Formula  Space group  Case  Theory  Result  measured
SnCd3Se4  I4/mmm  -  RPA@r²SCAN  formation energy -0.57 eV/atom  -
WCr2PtC  P4/mmm  -0.5% biaxial strain in the (001) plane  rMGGAC  magnetic moment 0.00 μB/atom  -
C28H14Cl2N4  P-1  +2.25% biaxial strain in the (001) plane  vdW-DF2  volume 11.4 Å³/atom  unstrained C28H14Cl2N4 (P-1): volume 11.19 Å³/atom (274 K, diffraction)
SrHfPb2O6  F-43m  -  r²SCAN  formation energy -2.35 eV/atom  -
Rb2CuAuC4  P4/mmm  -  GGA-PBEsol  shear modulus (Hill average) 16.67 GPa; Young's modulus (Hill average) 43.13 GPa; elastic constant C11 26.50 GPa; elastic constant C12 14.66 GPa; elastic constant C13 0.69 GPa  -
Nb2N  I41/amd  -  r²SCAN  density of states within about 0.2 eV of the Fermi level 0.448 states/eV per atom  -
C12F8N4S2  C2/m  -  HSE06+D3(BJ)  computed band gap 1.05 eV  -
ScIrPdB2  I-4m2  -  r²SCAN+rVV10  formation energy -0.62 eV/atom  -
In2WO6  I-42m  -  GGA-PBEsol  bulk modulus 147 GPa  -
C10H22  P-1  -  HSE06+D3(BJ)  computed band gap 8.06 eV  -
VNi5As  P4/mmm  -  GGA-PBEsol  density of states within about 0.2 eV of the Fermi level 0.976 states/eV per atom; spin polarisation near the Fermi level 33.06 %; largest spin moment on one atom 0.591 μB  -
IrNiCu2  C2/m  +2% biaxial strain in the (100) plane, other dimensions held  HSE  computed band gap 0.00 eV  -